Computed values

We ran rVV10 on hexagonal GST-147 (No. 164) and found that its V/N is 33.1 A^3/atom.
When Ga₄TeSeS₂ (No. 156) ((0001) biaxial strain, ε_∥ = -3%, ε_⊥ = 0) is calculated with DFT (LDA), the elastic strain energy is 18.05 meV per atom and the average in-plane normal stress (+ tensile, − compressive) is -4.387 GPa.
We ran DFT-PBEsol on magnesium cadmium zinc oxide (Mg₃CdZn₂O₆) (No. 156) and found that its V/N is 10.0 A^3/atom.
We ran TPSS on Al₂TeSe (No. 123) and found that its V/N is 20.8 A^3/atom.
We ran DFT-PBE on NiFe (R-3m) (-2% uniaxial strain along [11-20]) and found that its total magnetic moment per atom is 1.52 μB per atom. When unstrained NiFe (alloy, Fm-3m) is measured, the saturation moment per atom is 1.64 μB (magnetic induction).
When rhombohedral Sb2Se3 (R-3m) is calculated with PBE+D3(BJ), the V/N is 26.2 A^3/atom. As measured, Sb2Se3 (Pnma) has a volume of 26.92 Å³/atom (diffraction).
We ran PET-OMAD-S (machine-learned potential) on TaNbVC2 (R3m) (+2.25% uniaxial strain along [0001]) and found that its V/N is 11.8 A^3/atom.
When Cs₂Tl₂Br₃Cl₃ (No. 42) is calculated with MACE-MPA-0 (machine-learned potential), the V/N is 39.5 A^3/atom.